First-principles data

Compound, Space group, Case, experimental value, Theory, Remark, Volume [Å³/atom]
NiCu5, "Cmmm, no. 65", external pressure of 2.5 GPa, -, GGA-PBEsol, -, 11.0
BaSrFe4O8, "P-31m, no. 162", -, volume = 14.62 Å³/atom (diffraction), r²SCAN, not the ground state, 15.1
YScTl2Te4, P2/m, -, -, GGA-PBEsol, -, 31.6
GeSnS2Te2, "P-3m1, no. 164", -, -, LDA, -, 22.8
CaHfPb2O6, "F-43m, no. 216", -, -, GAM, -, 14.9
Ti4CoCu3, "Pmm2, no. 25", -, -, PET-OMat-S (machine-learned potential), -, 14.2
W4Mo3, "R-3m, no. 166", +1.2% isotropic strain within the (0001) plane, -, GGA-PBEsol, -, 15.8
LiH3N3C3Se3Cl, "R3m, no. 160", -, -, HSE, -, 19.1
Nb2MoReTe8, P3m1, -, -, rVV10, -, 27.4
NdAuAl, "P-62m, no. 189", -, -, r²SCAN, -, 22.3
silver bifluoride (AgHF2), "P63/mmc, no. 194", +1.6% isotropic strain within the (0001) plane, -, r²SCAN, -, 14.1
RuAl3, "P63/mmc, no. 194", +1% isotropic strain within the (11-20) plane, -, MACE-MPA-0 (machine-learned potential), -, 15.5